Simulation summary

r2SCAN predicts that Ga2Cu2Se3S (space group C2, No. 5) has a heat of formation of -0.6 eV atom⁻¹. r2SCAN predicts that RhTi3 (space group Cmcm, No. 63) has a heat of formation of -0.5 eV atom⁻¹. PBEsol gives AlGa2P2As (space group Imm2, No. 44) a heat of formation of -0.4 eV atom⁻¹. RPA@r2SCAN gives IrTiTa2 (space group Fm-3m, No. 225) a heat of formation of -0.3 eV atom⁻¹. PBEsol gives DyCa2S3 (space group P-3m1, No. 164) a heat of formation of -2.2 eV atom⁻¹. PET-OMAD-S (machine-learned potential) predicts that RhAl (space group I41/amd, No. 141) has a heat of formation of -0.7 eV atom⁻¹. Experimentally, RhAl (Pm-3m) has a formation enthalpy of -212.7 kJ/mol (powder, direct synthesis calorimetry). BEEF-vdW predicts that AgCu4In (space group F-43m) has a heat of formation of 0.0 eV atom⁻¹. PBEsol predicts that ScRbC2S5O (space group P1, No. 1) has a heat of formation of -0.7 eV atom⁻¹. PBEsol gives TlCs3Cl4 (space group I4/mmm, No. 139) a heat of formation of -1.8 eV atom⁻¹. BEEF-vdW predicts that BaPt3O6 (space group Cmmm) (remark: doubtful: it includes the strain energy of another functional's geometry) has a heat of formation of -0.9 eV atom⁻¹. r2SCAN+D4 predicts that ThCs2Rb2O4 (space group C2/m, No. 12) has a heat of formation of -2.2 eV atom⁻¹. PBEsol gives Ga3ZnPt4Ge4 (space group P-43m, No. 215) a heat of formation of -0.5 eV atom⁻¹. r2SCAN+D3(BJ) predicts that Hf2TiSe4Te2 (space group P3m1) has a heat of formation of -1.3 eV atom⁻¹. PET-OMat-S (machine-learned potential) gives OsNbP (space group F-43m, No. 216) a heat of formation of -0.4 eV atom⁻¹. r2SCAN gives MoMgO4 (space group I41/amd, No. 141) a heat of formation of -2.4 eV atom⁻¹. Experimentally, MoMgO4 (C2/m) has a formation enthalpy of -329.9 kcal/mol (298 K). MACE-MPA-0 (machine-learned potential) gives ScAl4N5 (space group I-4m2) a heat of formation of -1.4 eV atom⁻¹. SCAN+rVV10 predicts that Mg3SOSe (space group Cc, No. 9) has a heat of formation of -1.9 eV atom⁻¹. r2SCAN gives AuWTi (space group P-3m1, No. 164) a heat of formation of -0.1 eV atom⁻¹. RPA@r2SCAN predicts that ReSnS4 (space group Cm, No. 8) has a heat of formation of -0.3 eV atom⁻¹. LAK gives Al4V2Hf (space group I4/mmm, No. 139) (remark: doubtful: it includes the strain energy of another functional's geometry) a heat of formation of -0.4 eV atom⁻¹. mBEEF gives In4HgAs4Te (space group R3m, No. 160) (remark: doubtful: it includes the strain energy of another functional's geometry) a heat of formation of -0.3 eV atom⁻¹. LAK predicts that BiYO3 (space group R3c, No. 161) has a heat of formation of -2.6 eV atom⁻¹. vdW-DF2 predicts that Ca2HgI4 (space group R-3m) has a heat of formation of -1.7 eV atom⁻¹. PBEsol gives PtSi3C3Sn (space group Pm) a heat of formation of 0.2 eV atom⁻¹. PBEsol gives ordered Zr0.5Ti1.5Ge (space group I4mm, No. 107) a heat of formation of -0.7 eV atom⁻¹. MS1 predicts that Mo2ZrO8 (space group P-3m1, No. 164) (remark: doubtful: it includes the strain energy of another functional's geometry) has a heat of formation of -2.4 eV atom⁻¹. LDA predicts that Cd2SnK2Te4 (space group C2/m, No. 12) has a heat of formation of -0.6 eV atom⁻¹. PBEsol predicts that Mg2Cd3SeTe4 (space group R3m) has a heat of formation of -0.6 eV atom⁻¹. HSE06 predicts that Sn4Au3CuSb4 (space group P-43m, No. 215) has a heat of formation of 0.0 eV atom⁻¹. HSE06 predicts that AlAgSe2 (space group P42/m, No. 84) has a heat of formation of -0.7 eV atom⁻¹. MACE-MPA-0 (machine-learned potential) predicts that PbAuNaSe2 (space group P2/c, No. 13) has a heat of formation of -0.6 eV atom⁻¹. r2SCAN predicts that Ta2YLaO8 (space group P2, No. 3) has a heat of formation of -3.5 eV atom⁻¹.